MgZrO3 (space group R-3c); PBEsol (remark: without LO-TO splitting); highest optical phonon frequency at Γ: 744 cm^-1
orthorhombic Ba2MgInZn2Ga4 (space group C222); CHGNet 0.3.0 (machine-learned potential) (remark: without LO-TO splitting); highest optical phonon frequency at Γ: 165 cm^-1
orthorhombic CuC2N3 (space group Cmcm), under biaxial strain of +2% in the (010) plane, other dimensions fixed; HSE06+D3 (remark: without LO-TO splitting); highest optical phonon frequency at Γ: 2494 cm^-1; vs lab value: unstrained CuC2N3 (Cmcm): highest zone-centre phonon 2294 cm⁻¹ (powder, Raman and infrared spectroscopy)
tetragonal SrHg3Ga (space group I4mm), cell parameters taken from SrZn3Ga; MACE-MPA-0 (machine-learned potential) (remark: without LO-TO splitting); highest optical phonon frequency at Γ: 264 cm^-1
orthorhombic Au3In (space group Pmmn), -1.5% biaxial strain parallel to (001); PBEsol (remark: without LO-TO splitting); highest optical phonon frequency at Γ: 167 cm^-1
monoclinic Cu2SnO2 (space group C2/c), cell parameters taken from Cu2PbO2; r2SCAN (remark: without LO-TO splitting); highest optical phonon frequency at Γ: 558 cm^-1
tetragonal Sr2LaAgF8 (space group I4/mmm), cell parameters taken from Ca2LaAgF8; PBEsol (remark: without LO-TO splitting); highest optical phonon frequency at Γ: 438 cm^-1
LaYCo (space group Immm), +0.8% uniaxial strain along [100]; PBEsol (remark: without LO-TO splitting); highest optical phonon frequency at Γ: 187 cm^-1
trigonal Sc3As2S (space group P-3m1), +2.4% biaxial strain parallel to (0001); PET-OMAD-S (machine-learned potential) (remark: without LO-TO splitting); highest optical phonon frequency at Γ: 296 cm^-1
CdAl2S4 (space group R-3m), on the lattice of MgAl2S4; MACE-MPA-0+D3(BJ) (machine-learned potential) (remark: without LO-TO splitting); highest optical phonon frequency at Γ: 569 cm^-1; vs lab value: CdAl2S4 (I-4): highest zone-centre phonon 447 cm⁻¹ (at room temperature, by Raman scattering, on a single crystal)
rhombohedral MgAlPSe (space group R3m); r2SCAN (remark: without LO-TO splitting); highest optical phonon frequency at Γ: 409 cm^-1
monoclinic In3GaP3As (space group Pm), at 6 gigapascals; PBEsol (remark: without LO-TO splitting); highest optical phonon frequency at Γ: 381 cm^-1